Within LDA (VWN), the cubic titanium trialuminide (111) surface (6.8 Å thin film) is found to have a DOS within ~0.2 eV of EF of 0.589 states/eV per atom.

Within EV93, the ordered Hg0.5Zn0.5S (010) surface (Pna2_1, orthorhombic) (7.9 Å thin film) is found to have an ionization potential (IP) of 5.64 eV.

CaCu2GeS4 (I-42m, tetragonal) was studied in PET-OMat-S+D3(BJ) (machine-learned potential), where its formation energy from the elements equals -0.82 eV/atom.

Within r²SCAN, the (001) surface of PuSb (Fm-3m) (9.2 Å film) is found to have a workfunction of 3.95 eV.

the zirconium monogermanide (010) surface (Cmcm, orthorhombic) (15.1 Å thin film) was studied in HSE06, where its theoretical band gap Eg equals 0.00 eV. When bulk ZrGe (Pnma) is measured, the band gap is 0 eV (metallic, no gap).

Within WC, Te substituting for B in zinc-blende BP (F-43m) (1 in 27) is found to have a theoretical energy gap between occupied and unoccupied states of 0.000 eV.

the cobalt phosphoselenide (001) surface (P2_13, cubic) (8.3 Å thin film) was studied in r²SCAN, where its ionization potential (IP) equals 5.17 eV.

Within MS1, PbSnTeS (Pmmm) is found to have a formation energy from the elements of -0.27 eV/atom.

the Ni8Sb (001) surface (I4/mmm, tetragonal) (5.4 Å thin film) was studied in PBEsol+DMFT, where its theoretical band gap Eg equals 0.00 eV.

ordered MgSe0.8Te0.2 (I4/m, tetragonal) was studied in M06, where its theoretical band gap Eg equals 2.99 eV.

Within SevenNet-0 (machine-learned potential), MoPt2 (C2/m, monoclinic) is found to have a volume of 15.5 A^3/atom. Experimentally, MoPt2 (Immm) has a volume of 14.77 Å³/atom (diffraction).

The (001) surface of LaRhBN (P4/nmm) (7.5 Å film) was studied in GGA-PBEsol, where its surface formation energy equals 1.05 J m-2.

Within HSE06, TaFeAs (P-62m, hexagonal) (remark: doubtful: the cell isn't fully relaxed) is found to have a formation energy from the elements of -0.19 eV/atom.

Within SevenNet-l3i5 (machine-learned potential), HfNbTi2O8 (Cmmm, orthorhombic) is found to have a bulk elastic modulus of 204 GPa.

Pt on the Rh site (site 1 of 2) in Ti2CrRh2CoAl2 (P-4m2, tetragonal) (1/8 substitution) was studied in mBEEF (remark: doubtful: the average over energy may be far from the value at the Fermi level itself, and can even change the other way), where its near-EF spin polarization equals -34.01 %.

Within HSE06, the TiRu3RhAl3 (110) surface (P4mm, tetragonal) (10.6 Å thin film) is found to have a workfunction of 4.62 eV.